{"compound": "tetragonal VGe2 (vanadium digermanide)", "space_group": "I4/mmm", "system": "strained +3.6% in shear between [001] and [110]", "method": "r2SCAN", "lowest optical phonon at the zone centre (negative if imaginary) [cm⁻¹]": 166.0}
{"compound": "Zn3S2Te", "space_group": "I-4m2", "system": "+1.2% biaxial strain in the (001) plane", "method": "Stillinger-Weber (force field)", "volume [Å³ per atom]": 23}
{"compound": "tetragonal IrSn2 intermetallic", "space_group": "P42/mnm", "method": "PBEsol", "volume [Å³ per atom]": 24, "experiment": "IrSn2 (Fm-3m): volume = 21.22 Å³/atom (diffraction)"}
{"compound": "rhombohedral V2WTa2 intermetallic", "space_group": "R-3m", "method": "PBEsol", "phonon-limited resistivity at 300 K [μΩ cm]": 17}
{"compound": "monoclinic MgZnHg4Se4Te2", "space_group": "Cm", "system": "at a pressure of 4 GPa", "method": "HSE06", "calculated band gap [eV]": 0.9}
{"compound": "hexagonal Al5C3N", "space_group": "P63mc", "system": "(0001) in-plane biaxial strain of -1%", "method": "PBEsol", "volume [Å³ per atom]": 11, "experiment": "unstrained Al5C3N (P63mc): volume = 11.22 Å³/atom (diffraction)"}
{"compound": "rhombohedral MgZn5 intermetallic", "space_group": "R32", "method": "rev-vdW-DF2", "density of states within about 0.2 eV of the Fermi level [states/eV per atom]": 0.252}
{"compound": "tetragonal nickel gallium germanide Ni4Ga3Ge", "space_group": "P4/mmm", "method": "r2SCAN", "remark": "without LO-TO splitting", "highest zone-center phonon [cm⁻¹]": 218}
{"compound": "rhombohedral MoSiC2", "space_group": "R3m", "method": "r2SCAN", "formation energy [eV per atom]": 0.2}
{"compound": "tetragonal YZrIr2Al intermetallic", "space_group": "I-4m2", "method": "MACE-MPA-0 (machine-learned potential)", "lowest optical phonon at the zone centre (negative if imaginary) [cm⁻¹]": 74.77}
{"compound": "rhombohedral CdAlSbSe", "space_group": "R3m", "method": "optB88-vdW", "calculated band gap [eV]": 0.4}
{"compound": "cubic Ba2SrSO6", "space_group": "Fm-3m", "method": "HSE06+BSE", "binding energy of the lowest direct exciton [eV]": 0.664, "refractive index at 589 nm with excitons": 2.044}
{"compound": "tetragonal BeO (beryllium oxide)", "space_group": "P42/mnm", "system": "(110) in-plane biaxial strain of -1%", "method": "HSE06", "calculated smallest direct gap [eV]": 9.221, "experiment": "unstrained BeO (wurtzite, P63mc): band gap = 10.5 eV (approximate value)"}
{"compound": "tetragonal InSbO4 (indium antimonate)", "space_group": "I-4", "method": "r2SCAN", "remark": "doubtful: it relaxed to a cell whose proportions differ from the given one's by over 8%", "formation energy [eV per atom]": -1.4}
{"compound": "orthorhombic Ru2CuAl3 intermetallic", "space_group": "Amm2", "method": "PET-OMat-S (machine-learned potential)", "remark": "doubtful: it relaxed to a cell whose proportions differ from the given one's by over 8%", "volume [Å³ per atom]": 14}
{"compound": "orthorhombic ZrPtPdZn intermetallic", "space_group": "Imm2", "method": "HSE06", "lowest optical phonon at the zone centre (negative if imaginary) [cm⁻¹]": 82.47}
{"compound": "tetragonal VCu3 intermetallic", "space_group": "P4/mmm", "method": "vdW-DF3-opt2", "calculated band gap [eV]": 0.0}
{"compound": "orthorhombic hafnium tungsten silicide Hf2WSi6", "space_group": "C222", "method": "r2SCAN", "calculated band gap [eV]": 0.0}
{"compound": "tetragonal sodium magnesium indium sulfide NaMg2InS4", "space_group": "I-42m", "method": "r2SCAN", "electron effective mass [electron masses]": 0.31}
{"compound": "orthorhombic MgZn4S3Te2", "space_group": "Imm2", "system": "+2% strain applied along the [100] axis", "method": "r2SCAN", "volume [Å³ per atom]": 24}
{"compound": "orthorhombic Mn3Fe2NiAl6 intermetallic", "space_group": "Cmmm", "method": "LDA", "remark": "doubtful: it includes the strain energy of another functional's geometry", "energy of mixing from MnFeAl2 and MnNiAl2 in the P4/mmm structure [meV/atom]": -16.74}
{"compound": "L12 Ni3Sn", "space_group": "Pm-3m", "method": "WC", "density of states within about 0.2 eV of the Fermi level [states/eV per atom]": 0.696, "mean Fermi velocity [10⁵ m/s]": 1.469}
{"compound": "CaAg2Se2", "space_group": "P-3m1", "system": "on the lattice of CaAg2Te2", "method": "PBEsol", "calculated smallest direct gap [eV]": 0.267}
{"compound": "hexagonal titanium molybdenum selenide TiMoSe4", "space_group": "P-6m2", "method": "PBEsol+SOC", "density of states within about 0.2 eV of the Fermi level [states/eV per atom]": 0.270}